Calculated properties

Task: estimate the DFT-r2SCAN result for rhombohedral K<sub>2</sub>Ta<sub>4</sub>O<sub>11</sub> (space group R-3c).
Answer: bulk modulus 189 GPa

Task: estimate the DFT-r2SCAN result for monoclinic Ni<sub>7</sub>Ga<sub>3</sub> (space group C2/m).
Answer: bulk modulus 197 GPa

Q: What does r2SCAN+rVV10 give for FeB-type LaCu?
A: The bulk modulus is 55 GPa.

Task: estimate the DFT-r2SCAN result for In3Se4 (space group R-3m).
Answer: bulk modulus 29 GPa

Q: What does r2SCAN+rVV10 give for Tl2CdBr8 (space group C2/m)?
A: The bulk modulus is 16 GPa.

Task: estimate the r2SCAN+rVV10 result for monoclinic Hf<sub>3</sub>Te<sub>4</sub> (space group C2/m).
Answer: bulk modulus 71 GPa

Task: estimate the DFT-r2SCAN result for hexagonal LuRh<sub>3</sub>B<sub>2</sub> (space group P6/mmm).
Answer: bulk modulus 232 GPa

Q: What does DFT-r2SCAN give for C15 CaPt<sub>2</sub> (space group Fd-3m)?
A: The bulk modulus is 148 GPa.

Task: estimate the DFT-r2SCAN result for tetragonal Pd<sub>7</sub>InGe<sub>2</sub> (space group I4/mmm).
Answer: bulk modulus 158 GPa

Task: estimate the r2SCAN+U result for monoclinic Li<sub>2</sub>CrO<sub>3</sub> (space group C2/c).
Answer: bulk modulus 92 GPa

Q: What does r2SCAN+rVV10 give for cubic SiAs<sub>4</sub>Te<sub>8</sub> (space group F-43m)?
A: The bulk modulus is 32 GPa.

Task: estimate the r2SCAN+rVV10 result for ternary skutterudite Rh2Ge3Se3 (space group R-3).
Answer: bulk modulus 115 GPa

Task: estimate the r2SCAN+rVV10 result for tetragonal Ba<sub>5</sub>Bi<sub>3</sub>O (space group I4/mcm).
Answer: bulk modulus 29 GPa

Q: What does DFT-r2SCAN give for tetragonal KPt<sub>4</sub>Si<sub>4</sub> (space group I422)?
A: The bulk modulus is 136 GPa.

Q: What does DFT-PBEsol give for tetragonal HgCd<sub>3</sub>Se<sub>4</sub> (space group P-4m2)?
A: The bulk modulus is 52 GPa.

Task: estimate the DFT-r2SCAN result for Sc5MgIn3 (space group P63/mcm).
Answer: bulk modulus 68 GPa

Q: What does r2SCAN+rVV10 give for orthorhombic KPtSb<sub>2</sub> (space group Cmcm)?
A: The bulk modulus is 60 GPa.

Q: What does DFT-PBEsol give for NaTl-type LiZn?
A: The bulk modulus is 48 GPa.

Q: What does r2SCAN+U give for orthorhombic BaCaV<sub>2</sub>O<sub>7</sub> (space group Pnma)?
A: The bulk modulus is 55 GPa.

Q: What does r2SCAN+rVV10 give for alpha-SrSiO<sub>3</sub> (space group C2/c)?
A: The bulk modulus is 83 GPa.
In the lab, SrSiO3 (Pm-3m) shows a bulk modulus of 211 GPa (diamond-anvil cell P-V data).

Q: What does DFT-r2SCAN give for monoclinic Ti<sub>5</sub>NbC<sub>6</sub> (space group C2/m)?
A: The bulk modulus is 272 GPa.

Q: What does DFT-r2SCAN give for rhombohedral ScNbCN (space group R3m)?
A: The bulk modulus is 252 GPa.

Task: estimate the DFT-r2SCAN result for Ba5Ga4Se10 (space group Fmm2).
Answer: bulk modulus 34 GPa

Q: What does r2SCAN+rVV10 give for AgGa15Se40 (space group P1)?
A: The bulk modulus is 19 GPa.